Computed values

crystal; space group; theory; remark; result; expt.
Ti3Pb; P63/mmc; r²SCAN; -; "largest atomic moment 1.07 μB; magnetisation 0.00 T; size of the spin polarisation at Fermi level 0.0 %; lead of parallel spins over the best other order -48 meV per magnetic atom"; -
NaCu3Mn4O12; Im-3; r²SCAN; -; "largest atomic moment 2.39 μB; magnetisation 0.64 T; size of the spin polarisation at Fermi level 100 %"; -
Ac6Mn4P4O7; P-4m2; r²SCAN; -; "largest atomic moment 3.81 μB; magnetisation 0.00 T; lead of parallel spins over the best other order -523 meV per magnetic atom"; -
cerium cobalt silicide CeCo2Si2; I4/mmm; r²SCAN; -; "largest atomic moment 0.71 μB; magnetisation 0.06 T; size of the spin polarisation at Fermi level 15 %"; -
europium rhodium hydride EuRh5H2; Cmmm; r²SCAN; -; "largest atomic moment 6.46 μB; magnetisation 0.60 T; size of the spin polarisation at Fermi level 44 %; lead of parallel spins over the best other order 28 meV per magnetic atom"; -
lanthanum gadolinium iron oxide LaGdFe2O6; Pmc21; r2SCAN+U; the magnetic order is undecided; "largest atomic moment 6.87 μB; magnetisation 0.00 T; lead of parallel spins over the best other order -151.7 meV per magnetic atom"; -
CoOF; Pnma; r2SCAN+U; -; "largest atomic moment 2.83 μB; magnetisation 0.00 T; lead of parallel spins over the best other order -257.8 meV per magnetic atom"; -
sodium tungsten technetium oxide Na2WTcO6; P21/c; r2SCAN+U; -; "largest atomic moment 1.13 μB; magnetisation 0.00 T; size of the spin polarisation at Fermi level 0.0 %; lead of parallel spins over the best other order -254 meV per magnetic atom"; -
K2CuCoF6; P42/mcm; r2SCAN+U; -; "largest atomic moment 2.56 μB; lead of parallel spins over the best other order -67 meV per magnetic atom"; -
Fe3O(BO3)2; P-1; r2SCAN+U; -; "largest atomic moment 3.67 μB; magnetisation 0.00 T; lead of parallel spins over the best other order -150.5 meV per magnetic atom"; -
manganese bismuth antimonide Mn2BiSb; P-6m2; r²SCAN; -; "largest atomic moment 4.02 μB; magnetisation 0.98 T; size of the spin polarisation at Fermi level 9 %; lead of parallel spins over the best other order 48 meV per magnetic atom"; -
BaAgF6; C2/m; r²SCAN; -; "largest atomic moment 0.38 μB; magnetisation 0.00 T; lead of parallel spins over the best other order -9 meV per magnetic atom"; -
Gd-Pd-Cd compound GdPdCd; P-62m; GGA-PBE; -; "largest atomic moment 6.99 μB; magnetisation 0.00 T; size of the spin polarisation at Fermi level 0.0 %; lead of parallel spins over the best other order -6 meV per magnetic atom"; net moment 2.43 μB/atom (give or take 0.1, in a field of 5 T, at 4.2 K, by magnetisation measurements)
Gd-Pd-Ag compound GdPd4Ag; F-43m; r²SCAN; -; "largest atomic moment 7.09 μB; magnetisation 0.79 T; size of the spin polarisation at Fermi level 27 %; lead of parallel spins over the best other order 3 meV per magnetic atom"; -
iron gallium nitride FeGa4N5; Cmc21; r2SCAN+rVV10; -; "largest atomic moment 3.40 μB; magnetisation 0.00 T; lead of parallel spins over the best other order -534 meV per magnetic atom"; -
platinum rhodium oxide PtRh2O4; P42/mmc; r²SCAN; -; "largest atomic moment 0.58 μB; magnetisation 0.34 T; size of the spin polarisation at Fermi level 81 %; lead of parallel spins over the best other order 33 meV per magnetic atom"; -
Mn4O3F4; Fdd2; r2SCAN+U; -; "largest atomic moment 4.24 μB; magnetisation 0.00 T; lead of parallel spins over the best other order -5 meV per magnetic atom"; -
lanthanum gadolinium iodide LaGdI6; R3; r2SCAN+rVV10; -; "largest atomic moment 7.01 μB; magnetisation 0.23 T; lead of parallel spins over the best other order 0.0 meV per magnetic atom"; -
lutetium iron germanide LuFe2Ge2; I4/mmm; r²SCAN; -; "largest atomic moment 2.74 μB; magnetisation 0.76 T; size of the spin polarisation at Fermi level 4 %; lead of parallel spins over the best other order 38 meV per magnetic atom"; -
yttrium chromium oxide Y2Cr2O7; Fd-3m; r²SCAN; -; "largest atomic moment 1.78 μB; magnetisation 0.38 T"; -
gallium iridium oxide Ga2IrO6; P42/mnm; r²SCAN; -; "largest atomic moment 0.35 μB; magnetisation 0.00 T; size of the spin polarisation at Fermi level 0.0 %; lead of parallel spins over the best other order -16 meV per magnetic atom"; -
GdCs5TeSe3; Pmn21; GGA-PBE; -; "largest atomic moment 6.93 μB; magnetisation 0.15 T; lead of parallel spins over the best other order 0.0 meV per magnetic atom"; -
strontium manganese bismuth oxide Sr2Mn3Bi2O2; I4/mmm; r²SCAN; -; "largest atomic moment 4.13 μB; magnetisation 0.00 T; size of the spin polarisation at Fermi level 0.0 %; lead of parallel spins over the best other order -219 meV per magnetic atom"; -
silver manganese iron selenide AgMn2FeSe4; I-4; r²SCAN; -; "largest atomic moment 4.21 μB; magnetisation 0.30 T; lead of parallel spins over the best other order -273 meV per magnetic atom"; -